Computed values

| compound | symmetry | case | method | result | experiment |
|---|---|---|---|---|---|
| tetragonal Sc4Se4S | I4/m | - | r²SCAN | bulk modulus 73 GPa | - |
| monoclinic SnBaS2 | C2/c | - | PBEsol | V/N 29 Å3/atom | SnBaS2 (P21/c): volume 28.57 Å³/atom (diffraction) |
| trigonal Ti9C4O2 | P-3c1 | - | r²SCAN | shear modulus 100 GPa; Young modulus 258 GPa | - |
| monoclinic ZnCu2SiTe4 | Pc | H at an interstitial site (H_i) | r2SCAN, against HSE06's band edges | defect donor level below the conduction band edge 1.00 eV; acceptor ionization energy ΔEA from the valence band edge 0.34 eV; trap depth of the deepest defect level, relative to the nearest band edge 0.34 eV; formation energy of H_i⁺ at the VBM 1.44 eV | - |
| Zr2TaRe3 | R-3m | (11-23) surface | r²SCAN | surface energy 3.0 J/m² | - |
| tetragonal BiAlNb6 | P4/mmm | - | r²SCAN | density ρ 8.32 g/cm3; formation energy with respect to competing phases 74 meV atom⁻¹; E_coh per atom 5.64 eV/atom; DOS at the Fermi level 0.66 per eV per atom | - |
| tetragonal Al7Ir4Ru8Cs2Ge3Si2 | I4/mmm | - | r2SCAN+rVV10 | V/N 18 Å3/atom | - |
| orthorhombic Ga8Cu3Mg3 | Immm | - | r²SCAN | magnetization M 0.0 μ_B/atom | - |
| rock-salt TaC | - | - | r²SCAN | density ρ 14.43 g/cm3; E_coh per atom 8.47 eV/atom; DOS at the Fermi level 0.299 per eV per atom | density 14.5 g/cm³ (NaCl type, X-ray density), cohesive energy 8.51 eV per atom (cubic, atomization energy from thermochemical data at 298 K) |
| tetragonal Al2Pd8CaNa | P4/nmm | (101) surface | r²SCAN | surface energy 1.3 J/m² | - |
| monoclinic Hf5ScN5 | C2/m | - | r²SCAN | bulk modulus 240 GPa | - |
| Ba3Te2O7 | C2/c | - | PBE0 | calculated energy band gap 4.3 eV | - |
| cubic VFe2Si | Fm-3m | C at an interstitial site (C_i) | r²SCAN | C binding energy (one added atom) -2.49 eV; ΔV_rel(C_i) 10.9 Å³; total magnetic moment of the cell with one extra C atom relative to the pristine cell 0.00 μ_B | - |
| tetragonal ordered Mg0.5Cd0.5SiAs2 | I-4 | H at an interstitial site (H_i) | r2SCAN+rVV10, against HSE06's band edges | defect donor level below the conduction band edge 0.89 eV; acceptor ionization energy ΔEA from the valence band edge 0.98 eV; trap depth of the deepest defect level, relative to the nearest band edge 0.89 eV; formation energy of H_i⁺ at the VBM 0.81 eV | - |
| triclinic Al3Be2Zn2Li3S10 | P1 | - | r²SCAN | density ρ 2.57 g/cm3; formation energy with respect to competing phases 22 meV atom⁻¹; E_coh per atom 4.08 eV/atom | - |
| Li2In3Zr10N15 | C2 | interstitial H | r²SCAN | H binding energy (one added atom) -0.98 eV; ΔV_rel(H_i) 3.8 Å³; total magnetic moment of the cell with one extra H atom relative to the pristine cell 0.00 μ_B | - |